Simulation summary

* rutile GeO2 (P42/mnm), +1.5% biaxial strain in the (001) plane: PBEsol shear modulus (VRH average) 124.8 GPa, polycrystalline Young's modulus (Hill) 309.5 GPa, elastic stiffness c11 249.3 GPa, elastic stiffness c12 130.0 GPa, elastic stiffness c13 150.2 GPa; vs expt.: unstrained GeO2 (P42/mnm): C12 = 188.2 GPa (single crystal, ultrasonics), C13 = 187.4 GPa (single crystal, ultrasonics); unstrained GeO2 (rutile structure, P42/mnm): shear modulus = 150.8 GPa (298 K, isotropic average), C11 = 337.2 GPa (298 K); unstrained GeO2 (tetragonal, P42/mnm): Young's modulus = 378 GPa (isotropic average)
* ordered Mo0.5W0.5C (P-6m2), on the lattice of TaWC2: PBEsol phonon resistivity ρph perpendicular to c at T = 300 K 10.73 μΩ cm, e-ph resistivity at 300 K (I ∥ c) 15.70 μΩ cm, electron-phonon coupling parameter 0.176, electron mean free path at 300 K 19.25 nm